rock-salt YAs (space group Fm-3m); BLYP; volume 26 Å3/atom; vs expt.: volume 24.21 Å³/atom (diffraction)
B2PSb (space group P-4m2); DFT-LDA; volume 14 Å3/atom
rhombohedral aluminum carbide; DFT (PBEsol); volume 11 Å3/atom; vs expt.: volume 11.42 Å³/atom (diffraction)
defect chalcopyrite CdIn2Se4 (space group I-4); DFT-LDA; volume 27 Å3/atom
delafossite silver indium oxide (space group R3̄m, no. 166), +3.6% biaxial strain in the (0001) plane; DFT (PBEsol); volume 15 Å3/atom; vs expt.: unstrained AgInO2 (R-3m): volume 14.63 Å³/atom (diffraction)
potassium tetrabromoplatinate(II) (K₂PtBr₄) (space group P4/mmm, no. 123), -1% biaxial strain in the (001) plane; LAK; volume 33 Å3/atom
In₃CuAg (space group P3m1, no. 156); DFT (PBEsol); volume 21 Å3/atom
ZnSc (space group Fd3̄m, no. 227); PET-MAD-S 1.6 (machine-learned potential); volume 18 Å3/atom; vs expt.: ZnSc (Pm-3m): volume 18.80 Å³/atom (diffraction)
purple plague (AuAl₂), at 5 GPa; EAM (force field); volume 19 Å3/atom; vs expt.: AuAl2 (Fm-3m) at ambient pressure: volume 18.00 Å³/atom (diffraction)
Ta3NbP4 (space group C2); DFT (PBEsol); volume 15 Å3/atom
KO₃Br (space group R3m, no. 160), +2.4% biaxial strain in the (0001) plane; SevenNet-0 (machine-learned potential); volume 19 Å3/atom; vs expt.: unstrained KO3Br (R3m): volume 16.95 Å³/atom (diffraction)
AlBAs2 (space group P-4m2), at 6 GPa; DFT (PBE); volume 17 Å3/atom